DFT results

Ta2MoCrN4 (P-6m2), (11-20) surface, 5.7 Å film by HSE06 hybrid DFT => net magnetization 0.5 μB/atom
tetragonal ZnCu2La3(110) slab (P4/mmm, #123), 5.1 Å thick layer by HSE06 hybrid DFT => work function Φ 2.6 eV
monoclinic GaRu2B (P21/m, #11), Si_{Ga}, 1 in every 8 substituted by r²SCAN+SOC => density of states within about 0.4 eV of the Fermi energy 0.396 states/eV per atom
stibnite-type bismuth(III) sulfide by PET-OMAD-S+D3(BJ) (machine-learned potential) => ΔEf -0.5 eV atom⁻¹ [lab value: formation enthalpy -143.1 kJ/mol (298 K, tabulated standard enthalpy of formation)]
tetragonal Al3CoRhIr(110) slab (P4mm, #99), 4.2 Å thick layer by HSE06 hybrid DFT => net magnetization 0.3 μB/atom
rhombohedral CuK3C4N4 (R3c, #161) by r²SCAN50 => calculated width of the largest electronic gap close to EF 8.710 eV, calculated electronic gap between occupied and empty levels 8.710 eV
Ge4SSe2Te, Sb substituting for Se (site 1 of 2) in a sheet, 1 in 8 by DFT (PBEsol) => calculated width of the largest electronic gap close to EF 0.597 eV, calculated electronic gap between occupied and empty levels 0.000 eV
TiTa8 (I4/mmm) by PET-OMat-S (machine-learned potential) => ΔEf 0.0 eV atom⁻¹